DFT results

According to GW (G0W0 from PBE), CaMg2As2 (P-3m1) has a calculated Eg of 2.01 eV.
According to r²SCAN, W2VTa (P4/mmm) has a lowest zone-centre optic mode frequency (negative when imaginary) of 139.2 cm⁻¹.
According to PET-OMat-S (machine-learned potential), ZnCaC2O6 (R-3) has a volume per atom of 11.2 A^3/atom.
At the LDA level, NaAsCO (R3m) shows a volume per atom of 25.7 A^3/atom.
At the GGA-PBEsol level, Cu2BaSe2 (I4/mmm) shows a single-crystal elastic constant C33 of 103.6 GPa, a single-crystal elastic constant C44 of 18.20 GPa, a Poisson's ratio (Hill) of 0.332, a longitudinal wave velocity of the polycrystalline aggregate of 3.803 km s⁻¹, a polycrystalline transverse sound velocity of 1.906 km s⁻¹ and a Debye temperature from elastic constants of 232.2 K.
At the PET-OMAD-S (machine-learned potential) level, Hf4CN3 (Pm-3m) shows a volume per atom of 11.6 A^3/atom.
At the rev-vdW-DF2 level, BN (P-6m2) (at 6 GPa) shows a volume per atom of 8.0 A^3/atom. As measured, BN (F-43m) at ambient pressure has a volume of 5.91 Å³/atom (diffraction).
At the GGA-PBEsol level, B2 LaMg (Pm-3m) (+2% uniaxial strain along [001], other dimensions held) shows an in-plane ρ0 × λ (⊥ c) of 14.73 10⁻¹⁶ Ω m², a ρλ product along [001] of 14.64 10⁻¹⁶ Ω m², a strain energy of 1.834 meV per atom and an axial stress under uniaxial loading (tensile positive) of 0.908 GPa.
According to PET-OMat-S (machine-learned potential), ordered Ta0.5Nb0.5N (P-6m2) has a volume per atom of 11.0 A^3/atom.
According to GGA-PBEsol, RbO3Br (R3m) (remark: without LO-TO splitting) has a highest Γ-point phonon frequency of 772 cm⁻¹.
According to r²SCAN+D3(BJ), ZnSe has a volume per atom of 22.4 A^3/atom. In the lab, ZnSe (F-43m) shows a volume of 22.55 Å³/atom (diffraction).
According to GGA-PBEsol, Zn2Nb (Fd-3m) has a room-temperature resistivity of 20.9 μΩ·cm.
According to GGA-PBEsol, InAlN2 (P3m1) (-0.8% biaxial strain in the (0001) plane) has a bulk modulus of 169 GPa.
According to GGA-PBEsol, ordered Hf0.75Zr0.25N (Pm-3m) has a ρ_calc of 12.39 g/cm³, a mean nearest-neighbor separation of 2.253 Å, a cell parameter a of 4.506 Å, a Zr–neighbour distance averaged over the 6 closest atoms of 2.253 Å and a Hf–neighbour distance averaged over the 6 closest atoms of 2.253 Å.
According to GGA-PBE, epsilon-TiH2 (at 5 GPa) has a volume per atom of 6.9 A^3/atom. Measurements on TiH2 (I4/mmm) at ambient pressure find a volume of 7.25 Å³/atom (diffraction).
According to GGA-PBEsol, magnesite (MgCO3) (+1.6% biaxial strain in the (10-10) plane) has a calculated Eg (direct) of 5.553 eV.
According to GGA-PBEsol, bcc Rb (-0.8% biaxial strain in the (001) plane) (remark: doubtful: the k-mesh, or the interpolation on it, may be too coarse) has a strain energy of -0.251 meV per atom and an average in-plane normal stress (+ tensile, − compressive) of 0.021 GPa.
According to GGA-PBEsol, TiS (P-6m2) (remark: without LO-TO splitting) has a highest Γ-point phonon frequency of 388 cm⁻¹.
At the B3PW91 level, CdTe (+0.5% biaxial strain in the (001) plane) shows a calculated Eg (direct) of 1.826 eV. When unstrained CdTe (zinc blende, F-43m) is measured, the band gap is 1.5 eV.
According to HSE06@PBE, hexagonal La2O2S (P-3m1) (at 4 GPa) has a calculated Eg (direct) of 4.935 eV.
According to GLLB-SC, ordered Mg0.5Cd0.5Se (R-3m) has an effective mass of electrons of 0.26 m_e.
At the GGA-PBEsol level, Zn3BeS4 (P-43m) shows a ρ_calc of 3.873 g/cm³, a mean nearest-neighbor separation of 2.199 Å, a cell parameter a of 5.229 Å, a Zn–neighbour distance averaged over the 4 closest atoms of 2.312 Å and a Be–neighbour distance averaged over the 4 closest atoms of 2.130 Å.
At the GGA-PBEsol level, ZnO (F-43m) (+1.2% biaxial strain in the (001) plane) shows a strain energy of 0.950 meV per atom and an average in-plane normal stress (+ tensile, − compressive) of 1.121 GPa.
At the GGA-PBEsol level, AlZr2N MAX phase shows a ρ_calc of 5.770 g/cm³, a mean nearest-neighbor separation of 2.428 Å, a cell parameter a of 3.223 Å, a lattice constant c of 14.30 Å and a Zr-site bond length averaged over the 3 nearest neighbours of 2.248 Å.
At the GGA-PBE level, Ru shows an electronic DOS in a window of about ±0.2 eV centered on the Fermi energy of 0.709 states/eV per atom and an average Fermi velocity of 7.489 10⁵ m/s.
According to PBEsol on HSE06 bands+SOC, BeZnS2 (P-4m2) (remark: doubtful) has a μn (directional avg., T = 300 K) of 151.1 cm²/Vs, a μe,ab (300 K) of 121.1 cm²/Vs, a μe,∥c (300 K) of 211.0 cm²/Vs, an electron mobility along the stress direction at 300 K of 121.1 cm²/Vs, an average electron mobility perpendicular to the stress at 300 K of 166.1 cm²/Vs and a direction-averaged hole drift mobility at 300 K of 87.89 cm²/Vs.
According to LDA (VWN), rock-salt ScN has an electronic DOS in a window of about ±0.4 eV centered on the Fermi energy of 0.041 states/eV per atom.
According to GGA-PBEsol, Ru5Mo (P-6m2) has a room-temperature resistivity of 12.5 μΩ·cm.
At the SevenNet-l3i5 (machine-learned potential) level, TaMoC2 (P-6m2) shows a volume per atom of 11.0 A^3/atom.
According to PET-OMAD-S (machine-learned potential), ordered Ba0.5Sr0.5Te (P4/mmm) has a polycrystalline transverse sound velocity of 1.876 km s⁻¹ and a Debye temperature from elastic constants of 182.7 K.
At the PET-OMat-S (machine-learned potential) level, alpha-YC2 (-2% uniaxial strain along [001]) shows a lowest zone-centre optic mode frequency (negative when imaginary) of 310.8 cm⁻¹.
According to LDA, Li4HI3 (Pm-3m) has a formation energy per atom of -1.10 eV per atom.